Within PBE, MgCd3Zn2S6 in No. 156 (+2% (0001) biaxial strain, out-of-plane dimension fixed) is found to have a computed band gap of 1.4 eV.
Within PBE, VSi in No. 65 is found to have a density of 5.048 g/cm³, a mean distance to the nearest neighbour of 2.482 Å, a lattice constant a of 3.273 Å, a lattice constant b of 4.256 Å, a lattice constant c of 3.733 Å and a mean distance from the V site to its 12 nearest neighbours of 2.666 Å.
Within PBE, KNbS3 in No. 160 is found to have a volume of 24 Å³/atom.
K5TlV2O7 in Pc was studied in PBE+U, where its net magnetic moment equals 0.1 μB/atom.
WMo2N3 in No. 187 (under biaxial strain of +1% in the (11-20) plane) was studied in LDA, where its density of states within about 0.4 eV of the Fermi level equals 0.486 states/eV per atom.
ordered In0.25Ga0.5Al0.25Sb in No. 160 (under biaxial strain of +2% in the (11-20) plane) was studied in PBE, where its energy relative to the unstrained cell equals 6.606 meV/atom and its mean in-plane stress, positive in tension equals 1.704 GPa.
Within HSE06, ordered Al0.5In0.5N in No. 8 is found to have a computed smallest direct gap of 2.348 eV. In experiments on Al0.5In0.5N (alloy, wurtzite, P63mc), the optical gap is 2.56 eV (film, sputtered on sapphire, degenerate n-type 10^20-10^21 cm-3, Burstein-Moss shifted).
SrCd2Ag in No. 123 was studied in PBEsol, where its bulk modulus equals 47 GPa.
Within PBE+D3, LaMg in No. 221 (cell parameters taken from LaZn) is found to have a density of states within about 0.2 eV of the Fermi level of 0.863 states/eV per atom and a mean Fermi velocity of 4.704 10⁵ m/s.
Ta5CrC6 in No. 65 was studied in RPBE, where its net magnetic moment equals 0.2 μB/atom.
Within revTPSS, Cs4Ge3S3 in Fmm2 is found to have a density of states within about 0.2 eV of the Fermi level of 0.265 states/eV per atom.
Within PBE, HfVO4 in No. 4 (antiferromagnetic order between adjacent (010) planes) is found to have a largest spin moment on one atom of 0.712 μB and an energy relative to the ferromagnetic start of 66.13 meV per V atom.
Within r2SCAN, a free-standing 2D crystal of NbMoS4 (uniaxial strain εyy = +0.75%, y in-plane and ⊥ shortest lattice vector) is found to have a density of states within about 0.2 eV of the Fermi level of 0.432 states/eV per atom.
SiO2 in P6222 (+0.5% biaxial strain in the (0001) plane) was studied in PBEsol, where its lattice constant a equals 5.109 Å, its lattice constant c equals 5.529 Å, its density equals 2.395 g/cm³, its mean distance to the nearest neighbour equals 1.618 Å, its shortest distance from Si to its first shell of neighbours equals 1.618 Å and its longest distance from Si to its first shell of neighbours equals 1.618 Å. Experiment gives unstrained SiO2 (β-quartz, P6222) a = 5.01, c = 5.47 Å (high-temperature phase) and a density of 2.533 g/cm³.
NbVNi6 in C2/m (+2% uniaxial strain along [001]) was studied in PBEsol, where its longest distance from Nb to its first shell of neighbours equals 2.590 Å and its mean transverse strain equals -0.727 %.
titanium disulfide (TiS2) in No. 164 (under biaxial strain of +1.5% in the (0001) plane) was studied in PBEsol, where its mean Fermi velocity equals 3.125 10⁵ m/s.
Within PBE, BAlAsSb in P3m1 is found to have a density of 4.625 g/cm³, a mean distance to the nearest neighbour of 2.254 Å, a lattice constant a of 3.859 Å, a lattice constant c of 6.527 Å and a mean distance from the B site to its 4 nearest neighbours of 2.295 Å.
Within PBE, ordered Ge0.5Si0.5O2 in No. 216 (at 1.5 GPa) is found to have a volume of 19 Å³/atom.
Within CHGNet 0.3.0 (machine-learned potential), CaPbTi2O6 in No. 25 (remark: doubtful: it relaxed to a cell whose proportions differ from the given one's by over 8%) is found to have a volume of 14 Å³/atom.
Within r2SCAN, face-centered cubic palladium is found to have a volume of 15 Å³/atom. In the lab, it shows a volume of 14.71 Å³/atom (diffraction).
cubic perovskite lead metastannate in No. 221 was studied in SevenNet-l3i5 (machine-learned potential), where its volume equals 14 Å³/atom. When PbSnO3 (Fd-3m) is measured, the volume is 15.39 Å³/atom (diffraction).
1T-HfS2 in P-3m1 was studied in LDA, where its volume equals 21 Å³/atom.
WMn3Co4P4 in No. 6 was studied in r2SCAN, where its density of states within about 0.4 eV of the Fermi level equals 0.401 states/eV per atom, its spin polarisation near the Fermi level equals -5.54 % and its largest spin moment on one atom equals 3.383 μB.
ordered HfW0.5Mo0.5N2 in No. 12 (at 3 GPa) was studied in PBEsol, where its density of states within about 0.2 eV of the Fermi level equals 0.239 states/eV per atom.